According to DFT-HSE06, NaAgGeF6 (No. 34) has a heat of formation of -2.40 eV/atom.
At the DFT-r2SCAN level, the (001) surface plane of Ti4WB2HTe (No. 140) shows a surface energy per unit area of 1.09 J m-2.
According to DFT-r2SCAN, Ni3O4 (Cmmm) has a K_0 of 168 GPa.
According to DFT-r2SCAN, NaAuIn3Pb (No. 51) has a mass density of 8.21 g/cc, a ΔE vs. competing phases of 81 meV per atom, a cohesion energy of 2.61 eV/atom and an electronic DOS g(E_F) of 0.39 per eV per atom.
According to r²SCAN+rVV10, the (310) surface plane of CoTe3 (No. 204) has a surface energy per unit area of 0.37 J m-2.
At the DFT-HSE06 level, CdZnIn4Se4S4 (Pm) shows a theoretical band gap of 1.66 eV.
At the DFT-r2SCAN level, Cu3As (No. 194) shows a volume of 12.8 A^3/atom. Experimentally, Cu3As (P-3c1) has a volume of 13.48 Å³/atom (diffraction).
According to DFT-r2SCAN, Li4Mg24Zn8Hf3O40 (No. 1) has a mass density of 5.04 g/cc.
At the r²SCAN+rVV10 level, La2BiO2 (No. 63) shows a volume of 23.4 A^3/atom.
At the DFT-r2SCAN level, Ti4O5 (Im-3m) shows a volume of 10.2 A^3/atom.
At the the study of adsorption in HSE06 (starting from r²SCAN+rVV10's structures) level, the (210) surface of Ba19Se21 (P-1) (slab: large) shows a H adsorption energy (HSE06) of -0.29 eV.
According to DFT-r2SCAN, Ba4MgAu5 (No. 11) has a net magnetic moment μ of 0.00 μB per atom.
According to r²SCAN+rVV10, Zn2VO3(AsO4) (P-3) (no spin) has a volume of 11.4 A^3/atom.
According to r²SCAN+rVV10, CuAl2VN4 (No. 121) has a theoretical smallest valence-to-conduction band separation at the same k-point of 1.21 eV.
According to r²SCAN+rVV10, ZnBeTe2 (I-42d) has a mass density of 5.46 g/cc, a ΔE vs. competing phases of 6 meV per atom and a cohesion energy of 3.14 eV/atom.
At the DFT-r2SCAN level, Ti2AuN (P63/mmc) shows a modulus of elasticity in shear of 86 GPa and a Young's modulus of 224 GPa.
At the DFT-r2SCAN level, SrCaS2 (No. 166) shows a heat of formation of -2.45 eV/atom.
According to DFT-r2SCAN, the dilute limit of Cu doping in HfTiW2C4 (No. 164) has an enthalpy of solution of Cu of 2.83 eV, an enthalpy of dissolution per Cu atom at saturation of 2.83 eV, a ΔV_rel(Cu) of -3.9 Å^3 and a heat of solution at saturation minus that from the element of 0.00 eV.
At the r²SCAN+rVV10, against HSE06's band edges level, As on Se's site in CdBe3Se4 (Pna21) shows an acceptor energy level E_A measured from the top of the valence band of 1.00 eV, a deepest defect energy level (above the VBM or below the CBM, whichever is closer) of 1.00 eV, an acceptor PL peak energy of 2.36 eV and a classical energy barrier to non-radiative capture at the defect of 4.07 eV.
At the DFT-r2SCAN level, the (31-1) surface plane of Lu2Sc3O7 (No. 12) shows a vacuum work function of 2.33 eV.
According to DFT-r2SCAN, Hf6In3C4 (No. 187) has a net magnetic moment μ of 0.00 μB per atom.
At the DFT-r2SCAN level, the neutral Bi vacancy in alpha-BiTaO4 shows a total magnetic moment change ΔM upon vacancy formation of 1 μB.
At the DFT-r2SCAN level, the (11-22) surface plane of Zr9O2N4 (No. 165) shows a surface energy per unit area of 2.06 J m-2.
At the r²SCAN+rVV10 level, GaGe2Sb (No. 122) shows a mass density of 5.44 g/cc, a ΔE vs. competing phases of 111 meV per atom and a cohesion energy of 3.48 eV/atom.
At the DFT-r2SCAN level, AuHf4Te8 (No. 164) shows a mass density of 8.24 g/cc, a ΔE vs. competing phases of 97 meV per atom, a cohesion energy of 4.44 eV/atom and an electronic DOS g(E_F) of 0.37 per eV per atom.
At the r²SCAN+rVV10 level, Ag16MgCd7Si8Te8Se24 (No. 8) (nonmagnetic calculation) shows a heat of formation of -0.36 eV/atom.
At the DFT-r2SCAN level, a neutral Ca vacancy in CaSn2Te3 (P-3m1) shows a total magnetic moment change ΔM upon vacancy formation of 0.00 μB.
At the r²SCAN+U level, the (11-20) surface plane of Li2ZnMo2O8 (No. 146) (on: cation) shows an E_ad of H2O on a metal(loid) cation of -1.66 eV, an E_ad of NH3 on a metal(loid) cation of -2.16 eV and a relative energy of adsorption ΔE_ad(H2O) − ΔE_ad(NH3) at a surface metal or metalloid ion of 0.50 eV.
At the r²SCAN+U+rVV10 level, the (110) surface plane of Cu2AuO4 (No. 15) (remark: may be polar) shows a surface energy per unit area of 1.34 J m-2.
At the DFT-HSE06 level, Nd2Si2O7 (No. 2) (remark: without LO-TO splitting) shows a top zone-centre optical mode of 1050 cm⁻¹.
According to DFT-r2SCAN, CoAu2Ge2 (No. 164) (remark: the magnetic order is undecided) has a maximum local magnetic moment of 1.15 μB, a saturation magnetization of 0.00 T, an absolute value of the spin polarization at E_F of 0.00 % and an energy by which FM order is favored over the best competing order of -4 meV per magnetic atom.
According to HSE06+D3, T2-MgAl2C2 has a heat of formation of -0.20 eV/atom.